Simulation summary

Calculations on rock-salt SrO (space group Fm-3m) (-2.4% uniaxial strain along [111]) with DFT-LDA yield a volume of 16 Å³ per atom. In experiments on unstrained SrO (Fm-3m), the volume is 14.99 Å³/atom (diffraction). Calculations on hexagonal SrCdSi (space group P6_3/mmc) with GGA-PBEsol yield a volume of 26 Å³ per atom. With r2SCAN meta-GGA, we obtain for tetragonal Mg2SeTe (space group I-42d) a volume of 30 Å³ per atom. With DFT-LDA, we obtain for orthorhombic Rb2CuAuC4 (space group Pmmm) (remark: doubtful: it relaxed to a cell whose proportions differ from the given one's by over 8%) a volume of 23 Å³ per atom. With GGA-PBEsol, we obtain for In2Ga2AsP2Sb (space group P2) (+2% biaxial strain in the (100) plane) a volume of 26 Å³ per atom. With r2SCAN meta-GGA, we obtain for orthorhombic iron ditelluride (at 1.5 GPa) a volume of 21 Å³ per atom. Experiment gives FeTe2 (Pnnm) at ambient pressure a volume of 21.44 Å³/atom (diffraction). Calculations on rhombohedral Al2GaSb3 (space group R3) with MACE-MPA-0 (machine-learned potential) yield a volume of 30 Å³ per atom. With GGA-PBEsol, we obtain for tetragonal Mg4GeSe5 (space group I4/m) a volume of 21 Å³ per atom. Calculations on hexagonal TaVB4 (space group P6/mmm) (1 + 1 superlattice) with rSCAN yield a volume of 8 Å³ per atom. Calculations on tetragonal Pd4Zn2InSn (space group P4/mmm) with PET-OMAD-S (machine-learned potential) yield a volume of 16 Å³ per atom. Calculations on Li2PtSn (space group F-43m) with HSE06 hybrid DFT yield a volume of 16 Å³ per atom. Calculations on rhombohedral InGaSSe (space group R3m) (-1% biaxial strain in the (0001) plane) with rev-vdW-DF2 yield a volume of 25 Å³ per atom. Calculations on orthorhombic tantala (Ta2O5) (space group Cmmm) (at 3 GPa) with vdW-DF2 yield a volume of 14 Å³ per atom. Measurements on Ta2O5 (Pmmm) at ambient pressure find a volume of 12.73 Å³/atom (diffraction). Calculations on dehydroxylated pyrophyllite (Al2Si4O11) with rVV10 yield a volume of 13 Å³ per atom. Measurements on it find a volume of 13.02 Å³/atom (diffraction). With PBEsol+D3(BJ), we obtain for tetragonal mercury telluride (HgTe) (space group P4_2/mnm) a volume of 35 Å³ per atom. Experimentally, HgTe (F-43m) has a volume of 33.50 Å³/atom (diffraction). With DFT-LDA, we obtain for hexagonal WRh3 (space group P6_3/mmc) a volume of 14 Å³ per atom. Measurements on it find a volume of 14.00 Å³/atom (diffraction).